Calculated properties

We ran DFT (LDA) on Ca2GaNbO6 (space group I4/m) and found that its volume is 11.2 Å³/atom.
When As3 Au4 Ca4 P1 (space group No. 42) is calculated with r²SCAN+SOC, the density of states within about 0.4 eV of the Fermi level is 0.215 states/eV per atom and the energy of mixing from CaAuAs and CaAuP in the P-6m2 structure is -0.711 meV/atom.
We ran DFT-PBEsol on Cd3 Mg1 Se3 Te1 (space group No. 156) and found that its lowest optical phonon at the zone centre (negative if imaginary) is 25.38 cm⁻¹.
When As3 Ba8 Sb1 (space group No. 38) is calculated with DFT-PBEsol, the density of states within about 0.4 eV of the Fermi level is 0.670 states/eV per atom, the highest zone-centre vibration of the computed cell is 132.6 cm⁻¹ and the energy of mixing from Ba2As and Ba2Sb in the I4/mmm structure is 7.932 meV/atom.
We ran DFT-r2SCAN on O6 Sc2 Ti1 Zn1 (space group No. 148) and found that its volume is 11.2 Å³/atom.
When Nb1 Pt3 (space group No. 194) (on the lattice of NbIr3) is calculated with WC, the density of states within about 0.2 eV of the Fermi level is 0.656 states/eV per atom.
We ran HSE12 on Mg2Si (space group Fm-3m) and found that its calculated band gap is 0.71 eV. In experiments on it, the band gap is 0.77 eV (antifluorite, 0 K, indirect).
When Ge1 Lu1 S1 (space group No. 129) is calculated with DFT-PBEsol, the density of states within about 0.4 eV of the Fermi level is 0.315 states/eV per atom.
When C1 Mo2 (space group No. 164) (+1.5% biaxial strain in the (10-10) plane) is calculated with DFT-HSE06, the calculated band gap is 0.00 eV. Experiment gives unstrained C1 Mo2 (phase not stated) a band gap of 0 eV (a metal, no gap).
When Br5 Cs2 Mo1 O1 (space group No. 107) (-1.5% biaxial strain in the (001) plane) is calculated with N12-SX, the largest spin moment on one atom is 0.861 μB.
We ran DFT-PBEsol on Mg1 O2 Zn1 (space group No. 59) and found that its mean electronic relative permittivity is 4.101 and its long-wavelength refractive index (mean over directions) is 2.025.
We ran PET-OMat-S (machine-learned potential) on Hg1 S2 Se2 Zn3 (space group No. 25) and found that its shear modulus (Hill average) is 25.07 GPa, its Young's modulus (Hill average) is 65.64 GPa, its Poisson's ratio (Hill average) is 0.309, its longitudinal speed of sound in a polycrystal is 4.070 km/s, its transverse speed of sound in a polycrystal is 2.140 km/s and its elastic Debye temperature is 248.9 K.
We ran r²SCAN+D3(BJ) on Br1 Cl3 I8 (space group No. 1) (-1.5% biaxial strain in the (100) plane) and found that its volume is 39.7 Å³/atom.
We ran PBEsol+SOC on Al1 Cu2 La1 Mg1 (space group No. 119) and found that its density of states within about 0.2 eV of the Fermi level is 0.819 states/eV per atom.
We ran DFT (LDA) on half-Heusler ScAuSn and found that its volume is 21.5 Å³/atom. As measured, it has a volume of 22.04 Å³/atom (diffraction).
We ran r²SCAN+rVV10+SOC on Pb1 S1 Se1 Sn1 (space group No. 25) (+1% biaxial strain in the (100) plane) and found that its energy relative to the unstrained cell is 1.495 meV/atom and its mean in-plane stress, positive in tension is 0.872 GPa.
When B1 Ge1 P1 Si1 (space group No. 9) is calculated with MACE-MPA-0 (machine-learned potential), the longitudinal speed of sound in a polycrystal is 6.978 km/s, the transverse speed of sound in a polycrystal is 3.715 km/s and the elastic Debye temperature is 492.0 K.
When NaNb3O8 (space group C2/c) is calculated with DFT-PBEsol, the volume is 12.2 Å³/atom. As measured, NaNb3O8 (Pmmn) has a volume of 14.05 Å³/atom (diffraction).
When In7P4As3 (space group R3m) is calculated with DFT (LDA), the volume is 26.0 Å³/atom.
We ran r²SCAN+D3(BJ) on Li1 Rh1 S2 (space group No. 164) (+3% shear strain between [0001] and [1-100]) and found that its static dielectric constant is 16.5.
We ran PBEsol+DMFT on Ga2 In2 N5 Ti1 (space group No. 160) (on the lattice of In2Ga2AlN5) and found that its largest lasting moment of a d shell in the paramagnet is 0.227 μB, its largest instantaneous moment of a d shell is 1.374 μB and its mass enhancement of the quasiparticles is 1.210.
We ran DFT-HSE06 on Cu3O (space group P6322) and found that its volume is 11.4 Å³/atom.
We ran DFT-HSE06 on fluorite-type platinum dialuminide (space group No. 225) and found that its calculated band gap is 0.00 eV. Experiment gives it a band gap of 0 eV (a metal, no gap).
When Pt2 Rh1 (space group No. 139) is calculated with DFT-r2SCAN, the resistivity at 300 K is 11.5 μΩ cm.